First-principles data

We ran HSE on Sc2ZrPd (P4/mmm) (+1% biaxial strain in the (001) plane) and found that its calculated band gap is 0.0 eV.

We ran B3PW91 on Ag3InAl2Se6 (I-4) (P = 6 GPa) and found that its calculated smallest direct gap is 2.254 eV.

We ran HSE on stannite Cu2HgSiTe4 (I-42m) (at 1 GPa) and found that its calculated band gap is 0.9 eV.

We ran GGA-PBEsol on D022 NbPd3 (I4/mmm) (P = 2 GPa) and found that its volume is 15 Å³/atom. Experiment gives NbPd3 (I4/mmm) at ambient pressure a volume of 15.01 Å³/atom (diffraction).